Computed values

Q: What does r2SCAN+D3(BJ) give for In3AlS6 (Cm, No. 8) (+3.6% shear strain between [100] and [010]) (remark: doubtful: the cells may differ in a second way, such as a distortion that only some of them made, so their differences needn't come from the stated change)?
A: The average nearest-neighbor distance is 2.424 Å, the shortest In–neighbor distance in the first coordination shell is 2.482 Å and the maximum first-shell bond length around indium is 2.894 Å.

Q: What does HSE06 give for delafossite silver indium oxide (R-3m, No. 166) (-2.4% uniaxial strain along [1-100])?
A: The theoretical Eg (direct) is 2.510 eV, the strain energy is 3.931 meV per atom and the uniaxial stress (tension positive) is -3.530 GPa.
Experiment gives unstrained AgInO2 (3-layer polytype, R-3m) a smallest direct gap of 3.0 eV (powder, diffuse reflectance).

Q: What does DD-r2SCANH+SOC give for Mg3HgS4 (P-43m, No. 215) (+3% biaxial strain in the (110) plane)?
A: The theoretical Eg (direct) is 3.347 eV.

Q: What does PBEsol give for barium orthogermanate (I4/mmm, No. 139) (+1% uniaxial strain along [001]) (remark: without LO-TO splitting)?
A: The highest optical phonon frequency at Γ is 508 cm^-1.